## SrRu2As2 (space group I4/mmm, tetragonal)
DFT-r2SCAN results
absorptive part of the interband relative permittivity at 0.5 eV: 14
absorptive part of the interband relative permittivity at 0.75 eV: 13
absorptive part of the interband relative permittivity at 1 eV: 12
absorptive part of the interband relative permittivity at 1.25 eV: 13
absorptive part of the interband relative permittivity at 1.5 eV: 20
absorptive part of the interband relative permittivity at 2 eV: 14

## Ni2CuAl (space group Fm-3m)
DFT-r2SCAN results
ΔE_f: -0.36 eV per atom
observed: Ni2CuAl (alloy, Pm-3m): formation enthalpy = -155.6 kJ/mol (high-temperature direct reaction calorimetry)

## MoPd6Ga (space group P4/mmm, tetragonal)
DFT-r2SCAN results
Fermi-level DOS projected onto Mo 4d orbitals (per eV per Mo atom): 1.46
Fermi-level DOS projected onto Pd 4d orbitals (per eV per Pd atom): 0.22
Fermi-level DOS projected onto Ga 4s orbitals (per eV per Ga atom): 0.031
Fermi-level DOS projected onto Ga 4p orbitals (per eV per Ga atom): 0.31

## Sr4Pt3Si (space group Pmm2, orthorhombic)
DFT-r2SCAN results
reflectance dip wavelength: 410 nm
reflectance at the dip: 37 %

## Cs5AsSe4F2 (space group Amm2, orthorhombic)
r2SCAN+rVV10 shifted to the HSE06 gap results
refractive index along the a axis at 589 nm: 1.95
index of refraction along b at a wavelength of 589 nm: 1.92
refractive index for 589 nm light polarised parallel to the c-axis: 1.94

## Li4Hg (space group I4/m, tetragonal)
DFT-r2SCAN results
color coordinate L*: 92
a* (CIELAB colour): -3
CIE b*: 13
chroma C*: 14

## Tb7MnI12 (space group R-3, rhombohedral)
r2SCAN+rVV10 results
closest Tb–Mn contact distance: 2.69 Å
closest Tb–I contact distance: 3.04 Å

## TaTe4I (space group P-1, triclinic)
DFT-HSE06 results
calculated E_g (direct): 0.68 eV
calculated band gap in the presence of spin-orbit coupling: 0.57 eV
calculated minimum direct band gap with spin-orbit coupling: 0.58 eV

## RbHgRhCl6 (space group P312, trigonal)
r2SCAN+rVV10 results
V_zz at the Rb nucleus: -3.26 ×10²¹ V/m²
η_Q(Rb): 0.00
size of the Rb NMR quadrupolar coupling C_Q: 10.5 MHz
highest Rb NQR frequency: 5.26 MHz
V_zz at the Rh nucleus: 0.46 ×10²¹ V/m²
η_Q(Rh): 0.00

## VNi2Rh5 (space group Fmm2)
DFT-HSE06 results
calculated bandgap energy: 0.00 eV

## Y3Zn3Si (space group Imm2, orthorhombic)
DFT-r2SCAN results
Fermi-level DOS projected onto Y 4d orbitals (per eV per Y atom): 1.17
Fermi-level DOS projected onto Zn 3d orbitals (per eV per Zn atom): 0.016
Fermi-level DOS projected onto Si 3p orbitals (per eV per Si atom): 0.17

## C8H10N16O5 (space group C2/c, monoclinic)
r2SCAN+SOC results
valence-band spin splitting: 0.00 meV
valence-band spin-splitting constant: 0.00 eV Å
conduction-band spin splitting Δ_c: 0.00 meV
conduction-band spin-splitting coefficient α: 0.00 eV Å

## Y3Rh2Ga (space group P4/mmm, tetragonal)
DFT-r2SCAN results
ΔE_f: -0.80 eV per atom

## K3PbPu3S8 (space group R-3m, rhombohedral)
r2SCAN+rVV10 results
Fermi-level DOS projected onto Pb 6s orbitals (per eV per Pb atom): 0.014
Fermi-level DOS projected onto Pb 6p orbitals (per eV per Pb atom): 0.024
Fermi-level DOS projected onto Pu 6d orbitals (per eV per Pu atom): 0.066
Fermi-level DOS projected onto Pu 5f orbitals (per eV per Pu atom): 3.64
Fermi-level DOS projected onto S 3p orbitals (per eV per S atom): 0.059

## TaNbW (space group C2/m, monoclinic)
DFT-r2SCAN results
Fermi-level density of states: 0.93 per eV per atom

## Rb3LaCe2S6 (space group C2/m, monoclinic)
r2SCAN+rVV10 results
hole effective mass along the b axis: 42 m0
a-axis hole effective mass: 42 m0

## Tm5Pt3 (space group P6_3/mcm, hexagonal)
DFT-r2SCAN results
mean atomic volume: 22.4 Å³ per atom

## Ca12Ag6Al (space group Im-3, cubic)
DFT-r2SCAN results
electron count per formula unit in the interstitial region: 0.30

## CaTeO3 (space group P2_1, monoclinic)
DFT-r2SCAN results
elastic constant C11: 29.8 GPa
elastic constant C12: 15.4 GPa
elastic constant C13: 15.5 GPa
elastic constant C22: 97.3 GPa
elastic constant C23: 17.5 GPa
elastic constant C33: 81.4 GPa

## Cr2Rh5Ge (space group Pbam, orthorhombic)
DFT-r2SCAN results
net spin moment: 0.54 μB per atom

## KCd(OCN)3 (space group Pnma, orthorhombic)
DFT-r2SCAN results
ratio of bulk to shear moduli (K/G): 4.12
longitudinal sound velocity: 3.66 km s⁻¹
shear-wave speed c_s: 1.57 km s⁻¹
average sound velocity: 1.77 km s⁻¹
characteristic Debye temperature Θ: 212 K
amorphous limit of the lattice thermal conductivity: 0.61 W m-1 K-1

## SrRh2IrGa4 (space group R-3m, rhombohedral)
DFT-r2SCAN results
calculated band gap in the presence of spin-orbit coupling: 0.00 eV

## ordered LaPd3Sb0.5P0.5 (space group Pmmn, orthorhombic)
DFT-r2SCAN results
ΔE_f: -0.87 eV per atom

## Sr2RhIrO6 (space group C2/m)
DFT-r2SCAN results
ratio of bulk to shear moduli (K/G): 1.96
longitudinal sound velocity: 6.04 km s⁻¹
shear-wave speed c_s: 3.33 km s⁻¹
average sound velocity: 3.71 km s⁻¹
characteristic Debye temperature Θ: 479 K
amorphous limit of the lattice thermal conductivity: 1.3 W m-1 K-1